At the WC level, monoclinic InGa5AsP2Sb3 (Cm) shows an energy of mixing from InGa5As3Sb3 and InGa5P3Sb3 in the Cm structure of -0.233 meV/atom.
At the GGA-PBEsol level, the (100) face of tetragonal LaIrSi3 (I4mm) (4.3 Å film) shows a mean distance to the nearest neighbour of 2.524 Å, a distance between the film's outermost nuclei of 2.369 Å and a shortest distance between two atoms of 2.376 Å.
At the GGA-PBE level, a neutral vacancy on the cobalt sublattice (V_Co) in tetragonal KCoO2 (I-4) (32-atom cell) (remark: doubtful: the moment doesn't fit the electron count, so bands are partly filled on this k-mesh) shows a net spin moment of the cell of 6.076 μB and a largest spin moment on one atom of 2.409 μB.
According to GGA-PBEsol, LaIrGe3 (I4mm) has a density of states within about 0.4 eV of the Fermi level of 0.308 states/eV per atom.
Measurements on undoped Ga2O3 (α, corundum, R-3c) find a band gap of 5.1 eV. According to HSE06@PBE, a neutral vacancy on the oxygen sublattice (V_O) in alpha-Ga2O3 (R-3c) (40-atom cell) has a computed widest gap near the Fermi level of 2.800 eV and a computed gap between filled and empty levels of 2.800 eV.
According to rev-vdW-DF2, the (110) face of zinc blende Sn0.5Ge0.5 (11.0 Å film, hydrogen-capped) has an ionization potential of 4.62 eV.
At the GGA-PBEsol level, the (10-10) face of hexagonal V2WC3 (P-62c) (8.5 Å film) shows a density of states within about 0.2 eV of the Fermi level of 0.514 states/eV per atom.
According to GGA-PBEsol, the (100) face of tetragonal Ni2B (I4/mcm) (7.4 Å film) has a density of states within about 0.2 eV of the Fermi level of 0.707 states/eV per atom.
According to MACE-MPA-0 (machine-learned potential), trigonal Cd2Ni5Zn5 (P-3m1) has a bulk modulus of 99 GPa.
At the GGA-PBEsol level, tetragonal ordered W0.25Mo0.75 (P4/mmm) shows a density of states within about 0.4 eV of the Fermi level of 0.598 states/eV per atom.
In the lab, the (111) surface of Ag (Fm-3m) shows a work function of 4.6 eV (single crystal, (111) face, UPS secondary electron cutoff). According to GGA-PBE, the (111) face of Ag (16.8 Å film) has a work function of 4.44 eV.
At the MACE-MPA-0 (machine-learned potential) level, tetragonal CsYCdN2 (P-4m2) shows a bulk modulus of 44 GPa.
At the rSCAN level, germanium on the gallium site (Ge_Ga) in monoclinic GaAlS3 (C2/m) (25% Ge) shows a computed widest gap near the Fermi level of 1.121 eV and a computed gap between filled and empty levels of 0.000 eV.
According to revPBE+D3, zinc on the gallium site (Zn_Ga) (site 1 of 4) in triclinic ordered Ga0.5Al0.5As0.375Sb0.625 (P1) (1 in 8) (remark: doubtful: it includes the strain energy of another functional's geometry) has a substitution energy of 0.57 eV.
According to PBE+D3(BJ), a 2D sheet of monoclinic ZrSnSe4 (P2/m) (2 layers) has a cleavage energy of 0.41 J/m².
At the GGA-PBEsol level, orthorhombic NbTi3O8 (Pmm2) shows a density of states within about 0.4 eV of the Fermi level of 0.486 states/eV per atom.
Experimentally, CuInSe2 (I-42d) has an electron affinity of 4.58 eV. According to GGA-PBE, the (110) face of chalcopyrite CuInSe2 (6.2 Å film) has an electron affinity of 4.33 eV.
According to PET-OMat-S (machine-learned potential), monoclinic Hf2Ta3CN4 (Cm) has an elastic Debye temperature of 431.9 K.
According to GGA-PBE, HfMoC (P3m1) (remark: without LO-TO splitting) has a highest zone-center phonon frequency of 612 cm⁻¹.
At the rev-vdW-DF2 level, a neutral vacancy on the thorium sublattice (V_Th) in tetragonal ThGeSe (I4/mmm) (30-atom cell) (remark: doubtful) shows a density of states within about 0.4 eV of the Fermi level of 0.369 states/eV per atom.
Measurements on ZnIn2S4 (Fd-3m) find a volume of 21.21 Å³/atom (diffraction). According to PBEsol+D3, cubic ZnIn2S4 (Fd-3m) has a volume of 20.6 Å³ per atom.
According to PET-OMat-S+D3(BJ) (machine-learned potential), monoclinic AgGaSeTe (C2) has a volume of 27.4 Å³ per atom.
As measured, the (111) surface of Pd (Fm-3m) has a work function of 5.67 eV ((111) face, from a review of measurements). According to GGA-PBEsol, the (111) surface of Pd (Fm-3m) (13.4 Å film) has a work function of 5.37 eV.
At the GGA-PBEsol level, trigonal PbSbAsO6 (P312) shows a volume of 13.7 Å³ per atom.